Computed values

r2SCAN+D3 predicts that tetragonal Na3SbS4 has a formation energy of -0.97 eV/atom.
DFT-LDA gives rock-salt BaSe in Fm-3m a formation energy of -2.10 eV/atom. In the lab, it shows a formation enthalpy of -89 kcal/mol (298.15 K).
vdW-DF3-opt2 predicts that tetragonal EuIrGe3 in I4mm has a formation energy of -0.62 eV/atom.
DFT (PBE) predicts that CdCr2S4 thiospinel has a formation energy of -0.72 eV/atom.
PBE+D3 gives stannite-type Cu2ZnGeSe4 a formation energy of -0.30 eV/atom.
r2SCAN0 predicts that BaDy2CuO5 in Pnma has a formation energy of -3.08 eV/atom.
DFT-LDA predicts that cubic PbF2 in Fm-3m has a formation energy of -2.51 eV/atom. In experiments on it, the formation enthalpy is -161.6 kcal/mol (β, 298 K).
B3LYP gives orthorhombic LiEuPSe4 in Ama2 a formation energy of -1.05 eV/atom.
r2SCAN meta-GGA predicts that BaFe12O19 in P63/mmc has a formation energy of -1.80 eV/atom.
PBE0 gives rhombohedral Li3Al2 in R-3m a formation energy of -0.22 eV/atom.
SCAN predicts that orthorhombic Rh2Si in Pnma has a formation energy of -0.81 eV/atom.
optB88-vdW gives spinel ZnCr2S4 in Fd-3m a formation energy of -0.87 eV/atom.
RPBE gives D023 HfAl3 in I4/mmm a formation energy of -0.39 eV/atom. As measured, HfAl3 (I4/mmm) has a formation enthalpy of -0.384 eV per atom (give or take 0.021, at 300 K, by direct drop calorimetry).
DFT (PBEsol) predicts that TiB in Pnma has a formation energy of -0.89 eV/atom. Experiment gives it a formation enthalpy of -160 kJ/mol (298 K).
DFT-LDA gives orthorhombic Fe3Al2Si4 in Cmcm a formation energy of -0.53 eV/atom.
PBE0 predicts that trigonal EuMg2Sb2 in P-3m1 has a formation energy of -0.92 eV/atom.